Simulation summary

Ni2MnTl [Fm-3m] | PBE | N(E) within ~0.2 eV of E_F: 0.703 states/eV per atom | average Fermi velocity: 4.549 10⁵ m/s | spin polarization near the Fermi level: -33.43 % | Hill shear modulus: 25.00 GPa | polycrystalline Young's modulus (Hill): 70.35 GPa | elastic constant C11: 132.9 GPa
diamond-cubic Ge | GFN1-xTB (tight binding) | Hill shear modulus: 34.38 GPa | polycrystalline Young's modulus (Hill): 88.54 GPa | elastic constant C11: 105.8 GPa | elastic constant C12: 51.44 GPa | elastic constant C44: 40.23 GPa | ν_H: 0.288; vs lab value: shear modulus 54.8 GPa, Young's modulus 132 GPa, C11 128.53 GPa (single crystal, 293 K, high purity), C12 48.3 GPa (single crystal, 300 K), C44 67 GPa (diamond, single crystal), Poisson's ratio 0.278 (close to -s12/s11, cube-axis value)
GaAl2As2Sb [P3m1] | PET-OMAD-S (machine-learned potential) | wavenumber of the lowest-lying optical phonon at the Brillouin zone centre (negative if imaginary): 50.22 cm-1
Te-I, +0.5% biaxial strain in the (10-10) plane | LDA (VWN) | computed E_g: 0.00 eV; vs lab value: unstrained Te (P3121): band gap 0.33 eV (0 K)
GeSi3 [C2/m], +1.5% uniaxial strain along [100] | GFN1-xTB (tight binding) | total energy per atom referenced to zero strain: 2.005 meV atom⁻¹ | uniaxial normal stress (compression negative): 1.899 GPa
ZrV3Si4 [Pm] | revTPSS (remark: doubtful: it includes the strain energy of another functional's geometry) | enthalpy of formation: -0.57 eV/atom
ZrS2, sheet, -0.75% uniaxial strain along a shortest lattice vector | PBE | computed minimum vertical band gap: 1.635 eV
Al4PAs3 [P-43m], +2% uniaxial strain along [001], other dimensions held | GFN1-xTB (tight binding) | total energy per atom referenced to zero strain: 2.498 meV atom⁻¹ | uniaxial normal stress (compression negative): 1.841 GPa